First-principles data

Crystal	Symmetry	Method	Result	measured
orthorhombic SnP₂S₆	#43	r2SCAN	high-frequency dielectric constant 4.88	SnP2S6 (R3): electronic permittivity = 6.645 (single crystal, in the basal plane, constant term A)
monoclinic Ca₇Mg₅Te₄O₂₄	#3	r2SCAN	high-frequency dielectric constant 3.43; lowest Γ-point optical vibrational wavenumber 40 cm^-1; highest zone-centre vibrational frequency including the LO shift 805 cm^-1; mean infrared-active phonon frequency 91 cm^-1	-